Computed values

| Formula | Symmetry | System | Theory | Result | observed |
|---|---|---|---|---|---|
| Rb2I2BrCl3 | R3m | - | SG4 | volume 34.8 Å³/atom | - |
| PdCu₃ | I4/mmm | - | EAM (force field) | volume 12.7 Å³/atom | PdCu3 (P4/mmm): volume = 12.50 Å³/atom (diffraction) |
| 1T-vanadium(IV) telluride | - | under +4.5% shear between [11̄00] and [112̄0] | DFT-LDA | calculated band gap 0.00 eV | - |
| Ge₃Si | P4̄m2 | - | DFT (PBEsol) | volume 22.2 Å³/atom | - |
| MgCN2 | R-3m | -1% biaxial strain in the (11-20) plane | HSE06 hybrid DFT | calculated smallest direct gap 5.889 eV | - |
| AlB₃SbAs₃ | Pm | - | B1WC | calculated band gap 1.31 eV | - |
| CuGa₃As₂Se₂ | P4̄m2 | at p = 3 GPa | DFT (PBEsol) | lowest optical phonon at the zone centre (negative if imaginary) 50.78 cm⁻¹ | - |
| trimagnesium dinitride (Mg₃N₂) | P6₃/mmc | under biaxial strain of +3% in the (0001) plane, other dimensions fixed | revPBE0 | calculated smallest direct gap 2.936 eV | unstrained Mg3N2 (anti-bixbyite, Ia-3): band gap = 2.8 eV |